With DSH, we obtain for monoclinic K2Tl3InBr6 in C2 a calculated electronic band gap of 4.12 eV.
With DFT-PBEsol, we obtain for trigonal BaCa2Bi2 in P-3m1 (remark: doubtful) a mean high-frequency relative permittivity of 9.409 and a n_avg (long-wavelength limit, mean over directions) of 3.067.
Calculations on trigonal BaTa2O6 in P-31m (under biaxial strain of +3% in the (11-20) plane) with DFT-r2SCAN yield a static relative permittivity of 17.1. As measured, BaTa2O6 (phase not stated) has a static permittivity of 22 (film, sputtered).
Calculations on orthorhombic CsCuO2 in Cmcm with TM yield a mean atomic volume of 21.6 Å^3/atom. In experiments on it, the volume is 21.59 Å³/atom (diffraction).
Calculations on AlSbO4 in P3121 (on the lattice of AlAsO4) with r²SCAN+D4 yield a mean high-frequency relative permittivity of 3.074, a n_avg (long-wavelength limit, mean over directions) of 1.753 and a signed birefringence (nε − nω) of 0.009.
Calculations on cubic Na3SeO4F in P-43m with SevenNet-0 (machine-learned potential) yield a ΔHf of -1.65 eV per atom.
Calculations on tetragonal MgSe in P42/mnm (shear strain of +2.25% between the [001] and [110] directions) with PBEsol+D3(BJ) yield a calculated minimum vertical band gap of 2.504 eV. In the lab, unstrained MgSe (zinc blende, F-43m) shows a band gap of 4.05 eV (300 K).
With optB88-vdW, we obtain for hexagonal ScSe in P-6m2 an average DOS within approximately ±0.2 eV of the Fermi level of 1.468 states/eV per atom and an average electron speed at the Fermi level of 2.114 10⁵ m/s.
With HSE12, we obtain for trigonal AlPbO3 in P-31m (uniaxial strain ∥ [11-20]: -0.5%) a calculated minimum vertical band gap of 1.841 eV.
Calculations on tetragonal Y3Sc2GaN6 in P4/mmm (in the Y3Sc2InN6 lattice) with DFT-PBEsol yield a calculated minimum vertical band gap of 0.184 eV.
With DFT-r2SCAN, we obtain for trigonal ZnGeTeO6 in P312 (remark: without LO-TO splitting) a maximum zone-center phonon frequency (no LO-TO splitting) of 710 cm-1.
With SCAN0, we obtain for hexagonal YSH in P63/mmc a mean atomic volume of 15.0 Å^3/atom.